formula & space group & functional & mean atomic volume [Å³/atom] & observed \\
\hline
A15 Mo$_3$Si & Pm$\bar{3}$n & r2SCAN+D3 & 14.4 & volume 14.64 Å³/atom (diffraction) \\
C15 YIr$_2$ & - & MACE-MPA-0 (a learned potential that was trained on PBE), at its own relaxed structure and not DFT's & 18.2 & volume 17.58 Å³/atom (diffraction) \\
hcp Mg & P63/mmc & PBEsol, at 300 K with vibrations, on the crystal relaxed again in that & 23.1 & volume 23.79 Å³/atom (diffraction) \\
ilmenite-type MnTiO$_3$ & - & PET-OMATPES (a learned potential that was trained on r2SCAN), at its own relaxed structure and not DFT's & 10.8 & volume 10.89 Å³/atom (diffraction) \\
diamond-cubic Ge & Fd$\bar{3}$m & OFR2 & 22.5 & volume 22.63 Å³/atom (diffraction) \\
BiSeI & Pnma & r2SCAN meta-GGA & 35.1 & volume 32.34 Å³/atom (293 K, diffraction) \\
orthorhombic perovskite NdScO$_3$ & - & r2SCANh & 12.9 & volume 12.91 Å³/atom (diffraction) \\
wurtzite MgTe & - & r2SCAN meta-GGA & 34.0 & volume 33.00 Å³/atom (diffraction) \\